First-principles data

With HSE06 hybrid DFT, we obtain for Li3SrMnN3 in No. 148 a calculated Eg^dir of 2.67 eV. Experiment gives it a band gap of 1.11 eV (powder, diffuse reflectance).

With HSE06 hybrid DFT, we obtain for La2AgScSe5 in No. 36 a calculated Eg^dir of 0.91 eV and a bandgap calculated with spin–orbit coupling (SOC) of 0.74 eV.

With HSE06 hybrid DFT, we obtain for Cs3K2AuAs2 in No. 166 a calculated Eg^dir of 1.99 eV, a bandgap calculated with spin–orbit coupling (SOC) of 1.60 eV and a calculated smallest direct gap including spin–orbit coupling (SOC) of 1.76 eV.

With HSE06 hybrid DFT, we obtain for ZnV2O6 in Pbcn a calculated Eg^dir of 3.54 eV and a bandgap calculated with spin–orbit coupling (SOC) of 3.51 eV. Measurements on ZnV2O6 (C2/m) find a smallest direct gap of 2.6 eV (powder, diffuse reflectance) and a band gap of 2.09 eV (powder, diffuse reflectance).

With HSE06 hybrid DFT, we obtain for KAg5F8 in No. 1 a calculated Eg^dir of 1.17 eV.

Calculations on CaAsO2I in P21/m with HSE06 hybrid DFT yield a calculated Eg^dir of 4.35 eV, a bandgap calculated with spin–orbit coupling (SOC) of 3.56 eV and a calculated smallest direct gap including spin–orbit coupling (SOC) of 4.22 eV.

With HSE06 hybrid DFT, we obtain for EuCo2(AsO4)2 in No. 148 a calculated Eg^dir of 2.16 eV.

Calculations on gamma-Li2BeSiO4 with HSE06 hybrid DFT yield a calculated Eg^dir of 7.69 eV and a bandgap calculated with spin–orbit coupling (SOC) of 7.69 eV.

Calculations on Li2Mg2US6 in C2/m with r2SCAN meta-GGA yield a calculated Eg^dir of 1.01 eV and a bandgap calculated with spin–orbit coupling (SOC) of 0.87 eV.

With HSE06 hybrid DFT, we obtain for MgZnV4O10 in No. 38 a calculated Eg^dir of 3.61 eV.

Calculations on BaAl2SiS6 in No. 1 with HSE06 hybrid DFT yield a calculated Eg^dir of 3.96 eV and a bandgap calculated with spin–orbit coupling (SOC) of 3.83 eV.

With HSE06 hybrid DFT, we obtain for wurtz-stannite Cu2MnSiS4 a calculated Eg^dir of 2.90 eV.

With HSE06 hybrid DFT, we obtain for NiIr2F8 in C2/m a calculated Eg^dir of 1.73 eV.

Calculations on Rb2HgSe in Fm-3m with r2SCAN+rVV10 yield a calculated Eg^dir of 2.44 eV and a bandgap calculated with spin–orbit coupling (SOC) of 2.10 eV.

Calculations on KCuFeS2 in No. 119 with HSE06 hybrid DFT yield a calculated Eg^dir of 2.74 eV.

With GW (G₀W₀@r2SCAN), we obtain for Ba3HfZr2O9 in No. 164 a calculated Eg^dir of 5.59 eV, a Z factor at the valence band edge of 0.76, a quasiparticle residue at the bottom of the conduction band of 0.83, a bandgap calculated with spin–orbit coupling (SOC) of 5.29 eV and a calculated smallest direct gap including spin–orbit coupling (SOC) of 5.50 eV.